Simulation summary

| Formula | Space group | Case | Method | Remark | Volume [Å3/atom] | lab value |
|---|---|---|---|---|---|---|
| CaSb | P63/mmc, hexagonal | biaxially strained by +1.5% in the (0001) plane | TPSSh | - | 33.5 | - |
| TiCl2 | Fmm2 | - | HSE06+D3 | - | 19.2 | - |
| ZrTaNbSb | I4/mmm, tetragonal | - | GGA-PBEsol | - | 19.3 | - |
| Ta8Co | I4/mmm, tetragonal | biaxially strained by -2% in the (001) plane | HSE | - | 16.8 | - |
| K2Zr2O5 | C2/m, monoclinic | - | GGA-PBEsol | - | 18.0 | K2Zr2O5 (Pnna): volume 15.36 Å³/atom (diffraction) |
| cubic spinel MgV2O4 | - | - | GGA-PBEsol | not the ground state | 10.4 | volume 10.66 Å³/atom (diffraction) |
| K5CoSeO2 | P4/mmm, tetragonal | - | LDA+U | - | 25.2 | - |
| Mg4Bi2N | I4/mmm | - | TM | - | 20.0 | - |
| ordered Si0.5Ge0.5 | P-6m2, hexagonal | biaxially strained by +1.5% in the (10-10) plane | HSE | - | 21.8 | - |
| WAl5 | R32, rhombohedral | - | HSE | - | 15.2 | - |
| Cu2CoSn | F-43m, cubic | - | BEEF-vdW | - | 14.0 | - |
| Mo15Sn2Se19 | R-3c, rhombohedral | biaxially strained by -1% in the (0001) plane | HSE | - | 21.9 | - |
| C6H16O4P2 | P-1 | at 8 GPa | SevenNet-l3i5+D3(BJ) (machine-learned potential) | - | 6.4 | C6H16O4P2 (P-1) at ambient pressure: volume 9.21 Å³/atom (294 K, diffraction) |
| Sc2Sn2O7 | C2/m, monoclinic | - | DFT-LDA | - | 14.1 | - |
| YCoZn4 | F-43m, cubic | under 2.5 GPa | optPBE-vdW | - | 15.5 | - |
| SnH4 | C2/c, monoclinic | - | DFT-LDA | doubtful: it relaxed to a cell whose proportions differ from the given one's by over 8% | 12.5 | - |
| RhAuCu4 | Pmmm, orthorhombic | biaxially strained by +3% in the (001) plane | r²SCAN | - | 13.3 | - |
| InPbSb | P63mc, hexagonal | biaxially strained by -1.5% in the (0001) plane | TM | - | 29.7 | - |
| La3CuZrS7 | P63, hexagonal | biaxially strained by +1.2% in the (10-10) plane | HSE | - | 24.2 | - |
| Sc3Ag3CrSe8 | R-3m, rhombohedral | - | PET-OMat-S (machine-learned potential) | - | 23.0 | - |
| ordered In0.625Ga0.375P0.5As0.5 | Cm, monoclinic | biaxially strained by +0.5% in the (010) plane | GGA-PBEsol | - | 24.8 | - |
| FeIr4In3 | P4/mmm, tetragonal | - | MACE-MPA-0 (machine-learned potential) | - | 16.3 | - |
| TaSiGe | P3112 | - | HSE03 | - | 15.2 | - |
| Au9CuNi2 | Cmmm | - | GGA-PBEsol | - | 15.4 | - |
| Co5Al3 | P3m1, trigonal | - | HSE | doubtful | 12.9 | - |
| BaAl2GeO6 | R-3, rhombohedral | - | MACE-MPA-0+D3(BJ) (machine-learned potential) | - | 13.3 | - |
| Ba2CdO3 | I4/mmm | - | GGA-PBEsol | - | 18.5 | - |
| Be2CuScTe4 | Fmm2, orthorhombic | - | SevenNet-0+D3(BJ) (machine-learned potential) | - | 25.6 | - |
| CaNi3Si2 | P6/mmm, hexagonal | biaxially strained by -1% in the (10-10) plane | r²SCAN | - | 13.7 | - |
| In2Ga5PSb6 | R3m | +3.6% uniaxial strain along [0001] | CHGNet 0.3.0+D3(BJ) (machine-learned potential) | doubtful: it relaxed to a cell whose proportions differ from the given one's by over 8% | 28.2 | - |
| Pb2CdSSe2 | I4mm, tetragonal | - | PET-OMAD-S (machine-learned potential) | - | 25.5 | - |
| W3CrO12 | Cm, monoclinic | biaxially strained by +2% in the (001) plane | MACE-MPA-0 (machine-learned potential) | - | 14.6 | - |